Computed values

[r2SCAN] MoRuCo (Amm2), under biaxial strain of -0.5% in the (001) plane: lattice constant a = 4.203 Å, lattice constant b = 2.657 Å, lattice constant c = 13.93 Å, density = 10.93 g/cm³, mean distance to the nearest neighbour = 2.567 Å, shortest distance from Mo to its first shell of neighbours = 2.557 Å
[r2SCAN] LaInHgS3 (Cmcm), -0.5% uniaxial strain along [100]: lattice constant a = 4.257 Å, lattice constant b = 14.84 Å, lattice constant c = 10.76 Å, density = 5.380 g/cm³, mean distance to the nearest neighbour = 2.590 Å, shortest distance from In to its first shell of neighbours = 2.760 Å
[PBEsol] Ti5Ir (P4/mmm): lattice constant a = 3.016 Å, lattice constant c = 10.46 Å, density = 7.529 g/cm³, mean distance to the nearest neighbour = 2.726 Å
[PBEsol] KCNS (Pbcm), +1% uniaxial strain along [100]: lattice constant a = 6.727 Å, lattice constant b = 6.538 Å, lattice constant c = 7.486 Å, density = 1.960 g/cm³, mean distance to the nearest neighbour = 1.733 Å, shortest distance from N to its first shell of neighbours = 1.193 Å; vs experiment: KCNS (Pbcm): a = 6.66, b = 6.635, c = 7.58 Å (diffraction, on the paper's own axes); unstrained KCNS (orthorhombic, Pbcm): density = 1.886 g/cm³ (287 K)
[HSE06] rhombohedral perovskite LaAlO3: lattice constant a = 5.358 Å, lattice constant c = 13.06 Å, density = 6.560 g/cm³, mean distance to the nearest neighbour = 2.019 Å; vs experiment: a = 3.778 Å (perovskite, pseudocubic one-formula cell), density = 6.51 g/cm³ (pseudocubic perovskite, single crystal, 298 K)
[r2SCAN] tetragonal CaTiO3 (I4/mcm), -4.5% biaxial strain in the (001) plane: lattice constant a = 5.131 Å, lattice constant c = 8.045 Å, density = 4.264 g/cm³, mean distance to the nearest neighbour = 2.012 Å, shortest distance from Ti to its first shell of neighbours = 1.884 Å, longest distance from Ti to its first shell of neighbours = 2.011 Å; vs experiment: unstrained CaTiO3 (orthorhombic phase II, Pnma): density = 4.1 g/cm³ (298 K); unstrained CaTiO3 (tetragonal, I4/mcm): a = 5.498, c = 7.783 Å (high-temperature phase, between 1498 and 1634 K)
[r2SCAN] Si3W2C2N3 (R3m), at a pressure of 16 GPa: lattice constant a = 2.754 Å, lattice constant c = 38.81 Å, density = 10.12 g/cm³, mean distance to the nearest neighbour = 1.964 Å, mean distance from the W site to its 6 nearest neighbours = 2.270 Å
[r2SCAN+D3(BJ)] C4F12O5Sb2 (C2/c), at a pressure of 3 GPa: lattice constant a = 11.98 Å, lattice constant b = 13.04 Å, lattice constant c = 8.416 Å, density = 3.648 g/cm³, mean distance to the nearest neighbour = 1.517 Å, shortest distance from C to its first shell of neighbours = 1.252 Å
[r2SCAN] TiCu3Al (Cmcm): lattice constant a = 4.187 Å, lattice constant b = 14.72 Å, lattice constant c = 4.213 Å, density = 6.792 g/cm³, mean distance to the nearest neighbour = 2.526 Å
[r2SCAN+rVV10] C3H6CrN2O6 (P21/m), under biaxial strain of -0.75% in the (001) plane: lattice constant a = 7.429 Å, lattice constant b = 6.301 Å, lattice constant c = 8.157 Å, density = 2.046 g/cm³, mean distance to the nearest neighbour = 1.194 Å, shortest distance from Cr to its first shell of neighbours = 1.561 Å
[HSE06] Hg2Zn3Se4Te (R3m): lattice constant a = 4.226 Å, lattice constant c = 51.99 Å, density = 6.447 g/cm³, mean distance to the nearest neighbour = 2.550 Å, shortest distance from Hg to its first shell of neighbours = 2.641 Å, longest distance from Hg to its first shell of neighbours = 2.659 Å
[PBEsol] Fe3CoPt2 (P2/m), under biaxial strain of -2.4% in the (010) plane: lattice constant a = 4.289 Å, lattice constant b = 2.777 Å, lattice constant c = 6.244 Å, density = 13.87 g/cm³, mean distance to the nearest neighbour = 2.443 Å, shortest distance from Pt to its first shell of neighbours = 2.559 Å
[PBE+U] Rb4CdCo3F12 (P1): lattice constant a = 6.150 Å, lattice constant b = 6.160 Å, lattice constant c = 10.72 Å
[r2SCAN] Cd3Pb4S3Se4 (R3m): lattice constant a = 4.143 Å, lattice constant c = 71.52 Å, density = 7.395 g/cm³, mean distance to the nearest neighbour = 2.898 Å
[HSE06] K2BaIrO4 (I-4m2), under biaxial strain of -1% in the (001) plane: lattice constant a = 6.263 Å, lattice constant c = 7.148 Å, density = 5.587 g/cm³, mean distance to the nearest neighbour = 2.219 Å, shortest distance from Ba to its first shell of neighbours = 2.863 Å, longest distance from Ba to its first shell of neighbours = 2.863 Å
[r2SCAN+D3(BJ)] AuS (P21/c): lattice constant a = 6.398 Å, lattice constant b = 4.299 Å, lattice constant c = 6.437 Å, density = 9.388 g/cm³, mean distance to the nearest neighbour = 2.327 Å, β of the conventional cell = 113.7 °
[r2SCAN] VNi3Se4 (P-43m): lattice constant a = 5.397 Å, density = 5.733 g/cm³, mean distance to the nearest neighbour = 2.338 Å
[r2SCAN] Ag2CdSnTe4 (I-42m), +1% [001] uniaxial strain: lattice constant a = 6.428 Å, lattice constant c = 13.16 Å, density = 5.846 g/cm³, mean distance to the nearest neighbour = 2.793 Å, shortest distance from Ag to its first shell of neighbours = 2.781 Å, longest distance from Ag to its first shell of neighbours = 2.781 Å
[r2SCAN] LaY2Co2B2O3 (I4/mmm), under biaxial strain of +0.5% in the (001) plane: lattice constant a = 3.542 Å, lattice constant c = 20.20 Å, density = 6.608 g/cm³, mean distance to the nearest neighbour = 2.065 Å, shortest distance from Y to its first shell of neighbours = 2.543 Å, longest distance from Y to its first shell of neighbours = 2.843 Å
[HSE06+D3] InSH (Pm), +1% [001] uniaxial strain: lattice constant a = 3.868 Å, lattice constant b = 10.48 Å, lattice constant c = 3.908 Å, density = 3.591 g/cm³, mean distance to the nearest neighbour = 1.925 Å, shortest distance from S to its first shell of neighbours = 2.515 Å
[r2SCAN+D3(BJ)] RuCu2O5 (I4mm): lattice constant a = 5.385 Å, lattice constant c = 8.830 Å, density = 3.996 g/cm³, mean distance to the nearest neighbour = 1.841 Å
[HSE06] CsNaZnS2 (C2/c), +3% [100] uniaxial strain: lattice constant a = 8.088 Å, lattice constant b = 12.02 Å, lattice constant c = 6.508 Å, density = 3.522 g/cm³, mean distance to the nearest neighbour = 2.685 Å, shortest distance from S to its first shell of neighbours = 2.380 Å
[r2SCAN] Ti3VAl2N2 (P-3m1): lattice constant a = 2.953 Å, lattice constant c = 26.92 Å, density = 4.518 g/cm³, mean distance to the nearest neighbour = 2.235 Å
[r2SCAN] BaCaMnCoO5 (I4/mmm), +1% [001] uniaxial strain: lattice constant a = 5.476 Å, lattice constant c = 14.92 Å, density = 5.511 g/cm³, mean distance to the nearest neighbour = 2.070 Å, shortest distance from O to its first shell of neighbours = 1.911 Å, longest distance from O to its first shell of neighbours = 1.997 Å
[HSE06] bromellite (BeO): lattice constant a = 2.688 Å, lattice constant c = 4.363 Å, density = 3.043 g/cm³, mean distance to the nearest neighbour = 1.641 Å, shortest distance from Be to its first shell of neighbours = 1.641 Å, longest distance from Be to its first shell of neighbours = 1.649 Å; vs experiment: a = 2.7, c = 4.39 Å (hexagonal), density = 3.02 g/cm³ (bromellite)
[rVV10] CH7P7O4 (Pc), at a pressure of 3 GPa: lattice constant a = 3.681 Å, lattice constant b = 8.333 Å, lattice constant c = 15.84 Å, density = 2.058 g/cm³, mean distance to the nearest neighbour = 1.498 Å, shortest distance from P to its first shell of neighbours = 1.415 Å
[r2SCAN+D3(BJ)] C4H3BrN2 (P21/c), at a pressure of 2 GPa: lattice constant a = 5.971 Å, lattice constant b = 12.05 Å, lattice constant c = 6.615 Å, density = 2.444 g/cm³, mean distance to the nearest neighbour = 1.243 Å, shortest distance from H to its first shell of neighbours = 1.082 Å; vs experiment: C4H3BrN2 (P21/c): a = 6.137 Å (single crystal, 193 K, single-crystal X-ray diffraction, on the paper's own axes)
[r2SCAN] Ag3Cu3Pt (Cmcm), under biaxial strain of -0.5% in the (100) plane: lattice constant a = 3.985 Å, lattice constant b = 25.87 Å, lattice constant c = 3.935 Å, density = 11.61 g/cm³, mean distance to the nearest neighbour = 2.625 Å, shortest distance from Cu to its first shell of neighbours = 2.450 Å
[PBE+U] Sr5MoCr4O15 (P1): lattice constant a = 5.541 Å, lattice constant b = 5.544 Å, lattice constant c = 11.79 Å
[r2SCAN] Ca2IrGaO6 (C2/m), under biaxial strain of +0.75% in the (010) plane: lattice constant a = 9.466 Å, lattice constant b = 5.383 Å, lattice constant c = 5.527 Å, density = 6.351 g/cm³, mean distance to the nearest neighbour = 2.044 Å, shortest distance from Ir to its first shell of neighbours = 1.973 Å
[r2SCAN] Cs2Ag2HfSe4 (C222): lattice constant a = 6.335 Å, lattice constant b = 14.50 Å, lattice constant c = 6.315 Å, density = 5.589 g/cm³, mean distance to the nearest neighbour = 2.827 Å
[HSE06] MgGeO3 (Pbca), -1.5% biaxial strain in the (001) plane: lattice constant a = 5.273 Å, lattice constant b = 18.58 Å, lattice constant c = 9.094 Å, density = 4.322 g/cm³, mean distance to the nearest neighbour = 1.783 Å, shortest distance from O to its first shell of neighbours = 1.701 Å; vs experiment: MgGeO3 (Pbca): a = 18.815, b = 8.957, c = 5.343 Å (298 K, X-ray powder diffraction, on the paper's own axes); unstrained MgGeO3 (ilmenite, R-3): density = 4.97 g/cm³